First-principles data

[r²SCAN+rVV10] BaSeS [No. 9]: ρ = 4.41 g/cm³, signed distance to the hull of all other phases (positive above) = 33 meV atom⁻¹, energy of cohesion = 4.31 eV per atom
[r²SCAN+rVV10] La2RhIr(110) [No. 225]: γ_surf = 1.08 J/m^2
[DFT (r2SCAN)] Rb3MgH5 [Immm]: V/N = 19.3 Å³/atom [measured: Rb3MgH5 (P4/ncc): volume 22.23 Å³/atom (diffraction)]
[VASP (PBEsol)] strained Si:B ([B] = 1×10¹⁶ cm⁻³, ε = +0.6%): binding energy = 32.9 meV, rms radius r_rms = 3.15 nm, temperature of free-carrier freeze-out = 94.0 K
[hybrid DFT (HSE06)] Mg3ZnO4 [No. 221]: calculated energy band gap = 4.21 eV
[DFT (r2SCAN)] La2Co [No. 140]: V/N = 28.0 Å³/atom
[DFT (r2SCAN)] LiZn2GaO4 [No. 36]: formation enthalpy = -1.92 eV per atom
[DFT (r2SCAN)] TiAl2 [No. 141], H_i: Eb of one added H atom = -0.25 eV, lattice volume expansion due to a single hydrogen interstitial = 1.6 Å³, net spin moment change of the simulation cell after inserting one hydrogen atom = 0.00 μB
[DFT (r2SCAN)] Ca2MgGe2 [P4/mbm]: net magnetization = 0.09 μ_B/atom
[PySCF (B3LYP, small basis)] SiHF2(NHiPr), 450 °C: reaction energy (oxide surface) = -0.50 eV, base-10 logarithm of the selectivity for oxide = 1.90, log10 of the saturation exposure for the hole, in Pa·s = 5.69, log10 of the fractional coverage of the slower surface = -1.43
[DFT (r2SCAN)] ScNi3Ru3P4 [No. 174]: V/N = 12.7 Å³/atom
[DFT (r2SCAN)] ScZr2Si4Te2 [No. 139]: V/N = 21.6 Å³/atom
[DFT (r2SCAN)] cubic Laves phase ZrFe2: ρ = 7.53 g/cm³, signed distance to the hull of all other phases (positive above) = -86 meV atom⁻¹, energy of cohesion = 5.21 eV per atom, N(EF) = 0.60 per eV per atom [measured: density 7.69 g/cm³]
[PBEsol, harmonic] BaPt [No. 194]: lowest Γ-point optical phonon frequency (PBEsol, negative if imaginary) = 54 cm-1, highest Γ-point phonon frequency without LO-TO splitting (PBEsol) = 151 cm-1, PBEsol-calculated frequency of the lowest-lying cell-doubling phonon (negative for an unstable mode) = 32 cm-1, largest imaginary phonon frequency from PBEsol (shown as negative, 0 if none) = 0 cm-1, PBEsol highest phonon frequency ω_max = 154 cm-1, ⟨ωph⟩ from PBEsol = 80 cm-1
[r²SCAN+rVV10] ZrTeSe [No. 12]: V/N = 34.6 Å³/atom
[BEEF-vdW] Tb2ThNi2 [No. 12]: V/N = 23.7 Å³/atom